Simulation summary

With PW91, we obtain for an orthorhombic LaVN2F2(110) slab (Imma) (film 5.3 angstroms in thickness) an electron affinity of 3.6 eV. With r2SCAN, we obtain for a trigonal ordered Sn0.75Ge0.25(11-20) slab (P3m1) (H-terminated 9.1 Å slab) a calculated smallest direct gap of 1.049 eV. Calculations on the (100) surface plane of tetragonal Sr2GaTaO6 (strontium gallium tantalate) (I4/m) (film 5.5 angstroms in thickness) with HSE03 yield a calculated band gap of 4.4 eV. When SnO (P4/nmm) is measured, the formation enthalpy is -280.7 kJ/mol (298 K). Calculations on orthorhombic SnO (stannous oxide) (Pmn2_1) with MACE-MPA-0 (machine-learned potential) (remark: doubtful: it includes the strain energy of another functional's geometry) yield a formation energy of -1.3 eV per atom. With r²SCAN+rVV10, we obtain for cubic Nb6GaGe (Pm-3) a density of states within about 0.4 eV of the Fermi level of 1.101 states/eV per atom. With PBE, we obtain for a C54 titanium digermanide(100) slab (Fddd) (film 3.7 angstroms in thickness) (remark: doubtful: it includes the strain energy of another functional's geometry) a surface energy of 1.4 J/m². Calculations on a tetragonal TiCoNiAl(110) slab (P4mm) (film 8.3 angstroms in thickness) with LDA yield a density of states within about 0.2 eV of the Fermi level of 0.742 states/eV per atom. With HSEsol, we obtain for a 4H-germanium(0001) slab (H-terminated 20.0 Å slab) an ionization energy of 4.7 eV. Calculations on P replacing Se in tetragonal SnSe2 (tin(IV) selenide) (I-42d) (1/20 substitution) with PBEsol yield a net spin moment of the cell of 1 μB and a largest spin moment on one atom of 0.811 μB. Calculations on a fluorite-type lanthanum dihydride(311) slab (film 10.1 angstroms in thickness) with r²SCAN+D4 yield a density of states within about 0.2 eV of the Fermi level of 0.350 states/eV per atom. Calculations on cubic Ba2ZrSnO6 (Fm-3m) with optB88-vdW (remark: doubtful) yield a bulk modulus of 153 GPa. With PBEsol, we obtain for rhombohedral GaB3SbP3 (R3m) a density of 4.380 g/cm³, a mean distance to the nearest neighbour of 2.085 Å, a lattice constant a of 7.000 Å, a lattice constant c of 8.492 Å, a mean distance from P to its 4 nearest neighbours of 2.099 Å and a mean distance from Sb to its 4 nearest neighbours of 2.277 Å. Experimentally, SnSe (orthorhombic (GeS-type, Pnma)) has an ionisation energy of 4.92 eV ((100) face, XPS secondary cut-off). With LDA, we obtain for an atomically thin sheet of orthorhombic tin monoselenide (Pnma) (layer count 3) an ionization energy of 4.6 eV. Calculations on the (100) surface of Ru2GeSi (P21) (14.3 Å film) with AM05 yield a work function of 4.6 eV. Calculations on orthorhombic CSiO4 (C222_1) with PBEsol yield an electron effective mass of 0.74 electron masses. With PET-OMAD-S+D3(BJ) (machine-learned potential), we obtain for trigonal In6As3SbP2 (P31m) a bulk modulus of 59 GPa. Calculations on a monoclinic PdNi5(001) slab (P2/m) (film 18.3 angstroms in thickness) with r2SCAN yield a magnetic moment of 0.7 μB per atom. With r2SCAN, we obtain for rock-salt lutetium monosulfide (Fm-3m) a density of states within about 0.4 eV of the Fermi level of 0.376 states/eV per atom and a highest zone-centre vibration of the computed cell of 302.9 cm⁻¹. Calculations on tetragonal ordered Sc0.75Ga0.25N (I4/mmm) with LDA yield a calculated smallest direct gap of 0.473 eV. Calculations on hexagonal MoSeTe (P-6m2) with HSE03 yield a calculated widest gap near the Fermi level of 0.842 eV and a calculated gap between filled and empty levels of 0.842 eV. When bulk HfO2 (phase not stated) is measured, the band gap is 5.8 eV. With HSE06@PBE, we obtain for a tetragonal hafnia(100) slab (film 5.3 angstroms in thickness) a calculated band gap of 4.2 eV. With PBE, we obtain for S replacing F in sellaite (magnesium fluoride) ((001)-oriented, in-plane biaxial strain of +1.5%, 1 of 16 sites doped) a substitution energy of 6.9 eV. Calculations on monoclinic VSnS4 (C2/m) with r²SCAN+rVV10 yield a density of states within about 0.2 eV of the Fermi level of 0.469 states/eV per atom, a spin polarisation near the Fermi level of 74.85 % and a largest spin moment on one atom of 1.226 μB. With PBE, we obtain for rhombohedral CuZnSe2 (R3m) a density of states within about 0.4 eV of the Fermi level of 0.521 states/eV per atom. With r2SCAN, we obtain for Cu replacing Zn in sphalerite (zinc sulphide) (doped with 25% copper) a calculated gap between filled and empty levels of 0.000 eV. Calculations on an atomically thin sheet of tetragonal MgSn3O4 (I4mm) (layer count 2) with rev-vdW-DF2 yield a cleavage energy of 0.4 J/m². Calculations on cubic K2RbBi (Fm-3m) with PBE+D3 yield a formation energy of -0.4 eV per atom. With PBE, we obtain for a delafossite LaCuO2(11-20) slab (film 9.5 angstroms in thickness) an electron affinity of 1.5 eV. With PBEsol, we obtain for vanadium replacing Sn (site 1 of 2) in tetragonal Ba2SrSn3O9 (P4/mmm) (1/6 substitution) a lattice constant a of 4.083 Å, a lattice constant c of 12.17 Å, a mean distance from the doped site to its 6 nearest neighbours of 1.951 Å and a change in volume per atom of -2.130 %. With HSE06@PBE, we obtain for an atomically thin sheet of CdI2-type hafnium disulphide (layer count 2) an electron affinity of 4.8 eV. In the lab, TiSi2 (Fddd) shows a formation enthalpy of -160 kJ/mol (mass spectrometry). Calculations on C54 TiSi2 (Fddd) with MACE-MPA-0 (machine-learned potential) yield a formation energy of -0.6 eV per atom. Calculations on a hexagonal SrLaGe4(11-20) slab (P6/mmm) (film 4.4 angstroms in thickness) with LDA yield a mean distance to the nearest neighbour of 2.744 Å, a distance between the film's outermost nuclei of 2.361 Å and a shortest distance between two atoms of 2.507 Å.